formula & symmetry & system & expt. & method & remark & result \\
\hline
Si2CGe & P-4m2 & Ga substituting for Si, 12.5% Ga & - & revPBE & - & N(E) within ~0.4 eV of EF 0.159 states/eV per atom \\
antiperovskite Y3InC & - & nitrogen replacing carbon, with 12.5% nitrogen & - & r2SCAN & - & a 4.905 Å; ⟨dNN⟩ (dopant site, 6-fold coordination) 2.447 Å; ΔV/V (per-atom volumes) -0.836 % \\
rhombohedral ZnSiCS & R3m, rhombohedral & - & - & PET-OMat-S (machine-learned potential) & - & lowest q = 0 optical phonon frequency ν_opt (minus sign if imaginary) 137.3 cm^-1 \\
monoclinic W2MoS5Se & Cm, monoclinic & 2D slab, 2-layer slab & - & r2SCAN+D3(BJ) & - & calculated electronic band gap 1.29 eV \\
monoclinic TaWS2Se2 & Cm, monoclinic & - & - & r2SCAN & doubtful & N(E) within ~0.4 eV of EF 0.419 states/eV per atom \\
Mn3Ir & - & (0001)-oriented slab, thickness ≈ 8 Å, Al substituted for the outermost Mn & - & PW91 & - & N(E) within ~0.2 eV of EF 0.914 states/eV per atom \\
trigonal Ge3Si & P3m1, trigonal & - & - & PBEsol+SOC & - & calculated energy gap between occupied and unoccupied states 0.000 eV \\
cubic Rb2PtI6 & Fm-3m, cubic & - & a = 11.217 Å (diffraction) & PBEsol & - & a 11.15 Å \\